| Compound | Symmetry | System | Theory | Cell volume per atom [Å3/atom] | experimental value |
|---|---|---|---|---|---|
| RuCu2Al2 | #156 | - | DFT-r2SCAN | 14.4 | - |
| W5Ag | Cmmm | +2% biaxial strain in the (001) plane | r2SCAN+D3(BJ)+SOC | 16.4 | - |
| Sc4Au3In | #166 | -2% biaxial strain in the (10-10) plane | DFT-r2SCAN | 19.7 | - |
| A15 V3Al | - | - | DFT-HSE06 | 13.5 | - |
| CaCu2Te2 | #164 | - | DFT-PBEsol | 23.0 | - |
| Mg5ZnSe | P4/mmm | - | DFT-r2SCAN | 21.9 | - |
| GaAl3P3As | #25 | - | PET-OMat-S (machine-learned potential) | 21.5 | - |
| Sc2Al | #139 | - | DFT-PBEsol | 20.6 | - |
| BaZn3In | I4mm | - | r2SCAN+SOC | 23.9 | - |
| PdRh2 | #139 | - | TM | 14.1 | - |
| SrCaY2Au4Zn4 | #12 | -1.2% biaxial strain in the (001) plane | DFT-HSE06 | 22.4 | - |
| TaVMo2 | #12 | - | r2SCAN+D3(BJ)-ATM+SOC | 15.5 | - |
| CuBC4N4 | P-43m | - | optB88-vdW | 15.9 | - |
| CsNaH2I4 | #97 | - | DFT (LDA) | 33.2 | - |
| AgPdCuSn | I-4m2 | - | vdW-DF2 | 18.9 | - |
| ordered W0.375Mo0.625 | #229 | - | mBEEF | 15.4 | - |
| KHCl2 | #140 | - | DFT-PBEsol | 22.9 | - |
| GaAlNP | #160 | -0.5% biaxial strain in the (0001) plane | DFT-HSE06 | 15.3 | - |
| SrMgAu2Si2 | P-3m1 | - | PET-OMat-S (machine-learned potential) | 20.7 | - |
| 18R-zinc sulfide | #160 | - | Stillinger-Weber (force field) | 19.8 | ZnS (4-layer polytype, P63mc): volume = 19.81 Å³/atom (diffraction) |
| Ba6InGaO10 | #121 | -1.5% biaxial strain in the (001) plane | DFT-HSE06 | 17.4 | - |
| SrAu2Ga | #166 | - | DFT-HSE06 | 24.2 | - |
| Nb3Ge | Pm-3m | - | DFT-PBEsol | 16.7 | Nb3Ge (Pm-3n): volume = 17.25 Å³/atom (diffraction) |
| MoSi3C4 | Cm | - | DFT-HSE06 | 10.9 | - |